Simulation summary

[G0W0+BSE] CsAgSnCl6 (P312, No. 149): binding energy of the lowest Q = 0 exciton = 1.540 eV, n_BSE(589 nm) = 1.663
[HSE06] AlB2-type HfB2 (P6/mmm, No. 191), uniaxially strained by +3% along [11-20], zero transverse strain: lowest optical phonon frequency at Γ (imaginary shown as negative) = 427.9 cm^-1
[HISS] C15 NbCr2: V/N = 13.4 Å³/atom; vs lab value: volume = 14.13 Å³/atom (diffraction)
[rSCAN] Y4PdZn (P4/mmm, No. 123): calculated E_g = 0.00 eV
[r2SCAN+rVV10+SOC] Sn2PtSSe5 (P3m1, No. 156): V/N = 24.0 Å³/atom
[PBEsol] Mg4ZnSSeTe3 (Cm, No. 8): V/N = 28.4 Å³/atom
[rVV10+SOC] SrAsH (P2_1/m, No. 11), under biaxial strain of +0.8% in the (010) plane: V/N = 22.8 Å³/atom
[LDA] WAl (P4/mmm, No. 123), at the lattice parameters of TiAl: mean density of states in a window of roughly ±0.2 eV centred on E_F = 0.834 states/eV per atom, Fermi velocity averaged over the Fermi surface = 5.605 10⁵ m/s